First-principles data

Within DFT-PBE, zinc-blende aluminum antimonide is found to have a volume per atom of 30.3 Å³/atom. Experimentally, it has a volume of 28.86 Å³/atom (diffraction).

Within DFT-PBE, monoclinic GeCO₄ (C2) (at 7.5 GPa) is found to have a volume per atom of 11.9 Å³/atom.